{"formula": "monoclinic BiCGeSc4", "sg": "P21/m", "case": "cadmium dopant on a bismuth site, sublattice concentration 1/4", "xc": "DFT-HSE06", "density of electronic states g(E) within roughly 0.4 eV on either side of the Fermi level [states/eV per atom]": 0.337}
{"formula": "tetragonal CGe3Si4", "sg": "P-4m2", "xc": "DFT-r2SCAN", "density of electronic states g(E) within roughly 0.4 eV on either side of the Fermi level [states/eV per atom]": 0.060}
{"formula": "rhombohedral BiFeO3", "sg": "R3c", "case": "Ag substituting for Bi, 1 in 6", "xc": "DFT-r2SCAN", "computed largest eigenvalue gap in the neighborhood of the Fermi level [eV]": 0.566, "computed HOMO-LUMO gap [eV]": 0.566}
{"formula": "tetragonal ordered Mg0.625Cd0.375S", "sg": "P-4", "xc": "DFT-HSE06", "lattice parameter a [Å]": 5.739, "c-axis lattice parameter [Å]": 11.48}
{"formula": "orthorhombic Ba2Pb", "sg": "Pnma", "xc": "DFT-HSE06", "computed bandgap energy [eV]": 0.39}
{"formula": "tetragonal N2PtY2", "sg": "I4/mmm", "case": "neutral nitrogen monovacancy, calculated in a cell of 25 atoms", "xc": "DFT-r2SCAN", "average outward movement of the atoms coordinating the defect site [Å]": 0.037, "maximum change in position of a host atom [Å]": 0.227}
{"formula": "monoclinic Br2Cl3Cs2Hg2I", "sg": "Pm", "xc": "DFT-PBEsol", "remark": "doubtful", "hole effective mass mh* harmonically averaged over directions [mₑ]": 1.426}
{"formula": "monoclinic Hf3Ni2Si4", "sg": "C2/m", "xc": "SevenNet-l3i5 (machine-learned potential)", "remark": "without LO-TO splitting", "highest Γ-point phonon frequency [1/cm]": 420}
{"formula": "rhombohedral Gd3O6Y", "sg": "R-3", "case": "lead dopant on an yttrium site (site 2 of 2), sublattice concentration 1/4", "xc": "DFT-PBEsol", "lattice parameter a [Å]": 9.678, "c-axis lattice parameter [Å]": 11.37, "average distance from the impurity site to the 6 nearest atoms [Å]": 2.356, "relative change in mean atomic volume [%]": 0.820}
{"formula": "monoclinic Cd2CuGaS4", "sg": "Cm", "case": "(010) facet, 9.7-Å-thick slab", "xc": "HSE03", "computed minimum vertical band gap [eV]": 1.753}
{"formula": "Be2SSe", "sg": "I-42d", "case": "Sb substituting for S, 1 in 8", "xc": "SOGGA11", "remark": "doubtful", "net magnetic moment of the simulation cell (spin only) [μB]": 0.333, "largest atomic spin magnetic moment [μB]": 0.070}
{"formula": "MgCN2", "sg": "P63/mmc", "case": "(11-20) surface, 8.1 Å film", "xc": "vdW-DF-cx", "ionization potential [eV]": 5.22}
{"formula": "A15 AuV3", "sg": "Pm-3n", "case": "molybdenum dopant on a gold site, sublattice concentration 1/8", "xc": "vdW-DF-cx", "density of electronic states g(E) within roughly 0.4 eV on either side of the Fermi level [states/eV per atom]": 1.306}
{"formula": "Ag5Sn", "case": "(010) film, about 9 Å thick ({110} on the underlying cubic axes), with Cu for the outermost Ag", "xc": "DFT-PBEsol", "average nearest-neighbor distance ⟨dNN⟩ [Å]": 2.587, "out-of-plane distance between the outermost atoms [Å]": 6.396, "dNN between a substituted site and the rest of the film [Å]": 2.555}
{"formula": "monoclinic AlIn3ScTe6Y", "sg": "C2", "xc": "DFT-PBEsol", "volume per atom [Å³/atom]": 29.6}
{"formula": "orthorhombic ordered Hg0.5Zn0.5Te", "sg": "Pna21", "case": "(100) facet, 7.7-Å-thick slab", "xc": "DFT-HSE06", "surface energy per unit area [J/m^2]": 0.16}
{"formula": "rhombohedral ILi2NiO6", "sg": "R3", "case": "cobalt dopant on a nickel site, sublattice concentration 1/4", "xc": "DFT-r2SCAN", "substitution energy E_sub [eV]": -1.11}
{"formula": "MgAg2SiS4", "sg": "Fmm2", "xc": "DFT-HSE06", "median optical transition energy [eV]": 7.663}
{"formula": "Cs2CaClI3", "sg": "Immm", "case": "(100) surface, 10.7 Å film", "xc": "HISS", "computed minimum vertical band gap [eV]": 5.220}
{"formula": "clausthalite (PbSe)", "case": "neutral argon interstitial, 32-atom simulation cell, Pb-rich chemical potentials", "xc": "MACE-MPA-0 (machine-learned potential)", "E_f [eV]": 1.26}
{"formula": "ZrPtAl", "sg": "P-62c", "xc": "mBEEF", "density of electronic states g(E) within roughly 0.4 eV on either side of the Fermi level [states/eV per atom]": 0.448}
{"formula": "Pt", "sg": "Fm-3m", "xc": "DFT-PBEsol", "volume per atom [Å³/atom]": 15.0, "measured": "volume = 15.09 Å³/atom (diffraction)"}
{"formula": "Cu2CoSnSe4", "sg": "I-42m", "xc": "DFT-PBEsol", "computed HOMO-LUMO gap [eV]": 0.000}
{"formula": "hexagonal Rh2Sr", "sg": "P63/mmc", "xc": "MACE-MPA-0 (machine-learned potential)", "volume per atom [Å³/atom]": 19.5}